PBE gives Y₂GeHfO₇ (Cm) a bulk modulus K of 113 GPa.
PET-OMat-S (machine-learned potential) gives In₄P₂AsSb (Pm) a bulk modulus K of 47 GPa.
SevenNet-l3i5 (machine-learned potential) predicts that Cr₃Fe₃Sn₂ (Amm2) has a bulk modulus K of 170 GPa.
MACE-MPA-0 (machine-learned potential) predicts that Li₂MnTa₃O₈ (R3m) has a bulk modulus K of 92 GPa.
MACE-MPA-0 (machine-learned potential) gives GaBP₂ (P3m1) a bulk modulus K of 93 GPa.
SevenNet-0 (machine-learned potential) gives NaTi4BiO8 (R3m) a bulk modulus K of 122 GPa.
PBE gives NbN (Fm-3m) (on the lattice of HfN) a bulk modulus K of 216 GPa. Experiment gives NbN (Fm-3m) a bulk modulus of 319 GPa (on a polycrystal).
PBE gives SnGe (P6₃mc) a bulk modulus K of 47 GPa.
PET-MAD-S 1.6 (machine-learned potential) gives Hg₂PBr (R3m) a bulk modulus K of 33 GPa.
MACE-MPA-0 (machine-learned potential) gives Mn₂SeTe (P6̄m2) a bulk modulus K of 45 GPa.
PBEsol predicts that MnHg (P4/mmm) (on the lattice of PdHg) has a bulk modulus K of 90 GPa.
MACE-MPA-0 (machine-learned potential) gives Mg2SnSiO6 (R3) a bulk modulus K of 155 GPa.
PBEsol predicts that BaSrHfPbO₆ (P4₂/mmc) has a bulk modulus K of 146 GPa.
MACE-MPA-0 (machine-learned potential) predicts that Ir₂CoNiSi₄ (Pm) has a bulk modulus K of 190 GPa.
MACE-MPA-0 (machine-learned potential) predicts that B2 ScAl has a bulk modulus K of 85 GPa.
PET-OMat-S (machine-learned potential) predicts that Li2TaNbO6 (P4/m) has a bulk modulus K of 145 GPa.
r2SCAN+rVV10 gives B3 ZrC a bulk modulus K of 154 GPa. Measurements on ZrC (NaCl type (B1), Fm-3m) find a bulk modulus of 214.2 GPa (298 K, porous sample, density 6.118 g/cm3).
PET-OMat-S (machine-learned potential) predicts that Co₂Pd₄Ge₂Si (Pm) has a bulk modulus K of 151 GPa.
MACE-MPA-0 (machine-learned potential) gives Ti₃Nb₂N₅ (R3̄m) a bulk modulus K of 276 GPa.
r2SCAN+rVV10 predicts that 4H-CdI2 (P63mc) has a bulk modulus K of 19 GPa. In experiments on CdI2 (phase not stated), the bulk modulus is 17.4 GPa.
PBE+D3(BJ) predicts that Hf₃S₅Se (P3m1) has a bulk modulus K of 40 GPa.
PBEsol predicts that IrO2 (Pa-3) has a bulk modulus K of 328 GPa.
PET-OMat-S+D3(BJ) (machine-learned potential) predicts that Sb₄SeTe₅ (R3̄m) has a bulk modulus K of 36 GPa.
LDA predicts that Sr₂TiIrO₆ (P4/mmm) has a bulk modulus K of 214 GPa.